{"compound": "triclinic Br1 Hg4 O3", "space_group": "P1̄, triclinic", "method": "r2SCAN+rVV10", "atomic volume [A^3/atom]": 19.9}
{"compound": "tetragonal Al1 K1 S2", "space_group": "I4̄2d, tetragonal", "method": "HSEsol", "atomic volume [A^3/atom]": 24.5}
{"compound": "tetragonal Cl4 Gd1 Li1", "space_group": "I4₁/a, tetragonal", "method": "r2SCAN+rVV10", "atomic volume [A^3/atom]": 22.6, "expt.": "volume 22.91 Å³/atom (diffraction)"}
{"compound": "hexagonal F1 Fe1 O1", "space_group": "P6̄m2, hexagonal", "method": "r2SCAN+U", "atomic volume [A^3/atom]": 12.3}
{"compound": "tetragonal Co1 Ge1 Li1 O4", "space_group": "P4₁22, tetragonal", "method": "r2SCAN+U", "atomic volume [A^3/atom]": 9.3}
{"compound": "orthorhombic Ba4 I1 Sb1 Sn1", "space_group": "Imma, orthorhombic", "method": "r2SCAN+rVV10", "atomic volume [A^3/atom]": 56.5}
{"compound": "orthorhombic Be1 H4 Na2", "space_group": "Fddd, orthorhombic", "method": "GGA-PBE", "atomic volume [A^3/atom]": 11.4}
{"compound": "Na2AgCl3", "space_group": "I4/mmm", "method": "r²SCAN", "atomic volume [A^3/atom]": 21.8}